DFT results

* WMoSe3Te in P3m1, substitutional Sb on the Te site (SbTe) (next to 3 Mo), 1 in 6: GGA-PBE (remark: doubtful: it includes the strain energy of another functional's geometry) substitution energy E_sub 1.07 eV
* epsilon-Fe2N-type ditungsten carbide, neutral C interstitial (C_i), 27-atom cell, C-rich: GGA-PBE (remark: doubtful: it includes the strain energy of another functional's geometry) energy of formation 1.20 eV
* In2Ga2GeO8 in P1, substitutional Hg on the Ga site (HgGa) (6-fold site), 1 in 4: HSE06@PBE (remark: doubtful) calculated largest energy gap near the Fermi level 1.370 eV
* Si3GeN4O2 in P1: DFT-LDA volume per atom 12.0 Å^3/atom
* Co3Fe(111) in Pm-3m, 8.0 Å film: LDA (VWN) average DOS within approximately ±0.2 eV of the Fermi level 1.113 states/eV per atom, spin polarization P close to the Fermi level -52.74 %, maximum local spin moment 2.665 μ_B
* Y2Sc2InN5 in C2/m: PET-OMat-S (machine-learned potential) (remark: without LO-TO splitting) maximum zone-center phonon frequency (no LO-TO splitting) 575 cm⁻¹
* Na2Au2TeSe(010) in Amm2, 9.3 Å film: HSE06 hybrid DFT ionisation energy 5.77 eV
* zirconium ditelluride in P-3m1, ultrathin sheet, 2 layers: PBE+D3(BJ) work function Φ 4.88 eV
* MnNiAs in F-43m, (110) surface, 10.0 Å film: DFT-LDA net magnetization 1.33 Bohr magnetons per atom
* AgBr in F-43m: PET-MAD-S 1.6+D3(BJ) (machine-learned potential) volume per atom 29.8 Å^3/atom [measured: AgBr (Fm-3m): volume = 24.04 Å³/atom (diffraction)]
* VCo2NiSi2(100) in Pmn21, 5.4 Å film: rVV10 work function Φ 4.91 eV
* Y2InN3 in I4/mmm, neutral N monovacancy (VN) (next to 1 In and 5 Y), 30-atom cell, from the pure elements: GGA-PBEsol (remark: doubtful) energy of formation 2.91 eV
* rhombohedral tricalcium silicate in R3m, substitutional As on the O site (AsO) (site 1 of 9), 1 in 15: optB88-vdW calculated largest energy gap near the Fermi level 2.819 eV, calculated gap between the highest occupied and lowest unoccupied levels 0.000 eV
* luzonite AlGa3As4 in P-43m: GGA-PBE ρ 4.659 g cm⁻³, mean nearest-neighbour distance 2.488 angstrom, a 5.759 angstrom, mean bond length at the Ga site for 4-fold coordination 2.497 angstrom, mean bond length at the Al site for 4-fold coordination 2.483 angstrom
* SnGeSSe3 in Cm: PET-OMAD-S+D3(BJ) (machine-learned potential) lowest zone-center optical phonon frequency (negative if imaginary) 66.19 cm⁻¹
* IrPt3Si4 in Pm, substitutional Zn on the Si site (ZnSi) (site 4 of 4), 1 in 16: GGA-PBE substitution energy E_sub 0.31 eV